| Formula | Symmetry | Method | V/N [Å3/atom] | expt. |
|---|---|---|---|---|
| GaFe<sub>8</sub>Ta<sub>3</sub> | P3m1, No. 156 | DFT-r2SCAN | 13.2 | - |
| RhPdF<sub>6</sub> | P2<sub>1</sub>/c, No. 14 | DFT-r2SCAN | 12.6 | - |
| NpBa<sub>2</sub>Rb<sub>3</sub>S<sub>6</sub> | C2/m, No. 12 | r²SCAN+rVV10 | 31.5 | - |
| In<sub>2</sub>IrHf<sub>6</sub> | P-62m, No. 189 | DFT-r2SCAN | 21.4 | - |
| Sm<sub>5</sub>CeN<sub>6</sub> | C2/m, No. 12 | DFT-r2SCAN | 16.0 | - |
| CaLa2YFe | P4/mmm | DFT-r2SCAN | 33.7 | - |
| Co<sub>2</sub>P<sub>2</sub>O<sub>7</sub> | C2/c, No. 15 | r²SCAN+U | 11.3 | Co2P2O7 (P21/c): volume = 10.99 Å³/atom (173 K, diffraction) |
| AlZnCuNi | P4mm, No. 99 | DFT-r2SCAN | 12.2 | - |
| PtRh<sub>2</sub>Fe | Pmm2, No. 25 | DFT-r2SCAN | 13.9 | - |
| ordered W<sub>0.5</sub>Mo<sub>0.5</sub>Mn<sub>2</sub> | F-43m, No. 216 | DFT-r2SCAN | 13.5 | - |
| Sn<sub>3</sub>SbSe<sub>6</sub> | P2<sub>1</sub>/m, No. 11 | r²SCAN+rVV10 | 27.1 | - |
| Al<sub>3</sub>AgLa | I4mm, No. 107 | DFT-r2SCAN | 21.1 | - |
| Ba2Sr5Ca3 | C2/m | DFT-r2SCAN | 55.2 | - |
| AlCa<sub>8</sub> | I4/mmm, No. 139 | DFT-r2SCAN | 37.6 | - |
| CoIn3 | P42/mnm | DFT-r2SCAN | 20.5 | volume = 20.68 Å³/atom (diffraction) |
| SnAlLa<sub>2</sub> | Amm2, No. 38 | DFT-r2SCAN | 31.1 | - |
| Bi<sub>5</sub>InHg<sub>2</sub> | Cm, No. 8 | r²SCAN+rVV10 | 30.1 | - |
| In<sub>2</sub>SrI<sub>4</sub> | C2/m, No. 12 | r²SCAN+rVV10 | 41.8 | - |
| IrCo<sub>3</sub>La<sub>2</sub>P<sub>4</sub> | P-4m2, No. 115 | DFT-r2SCAN | 15.5 | - |
| ScRbSe<sub>2</sub> | P6<sub>3</sub>/mmc, No. 194 | r²SCAN+rVV10 | 27.1 | - |
| Li4SrBr6 | Cmcm | DFT-r2SCAN | 23.8 | - |
| RhInSn3 | C2/m | DFT-r2SCAN | 23.6 | - |
| Hf4NS5 | C2/m | DFT-r2SCAN | 18.5 | - |
| BaHgPa2O7 | I-4m2 | DFT-r2SCAN | 17.5 | - |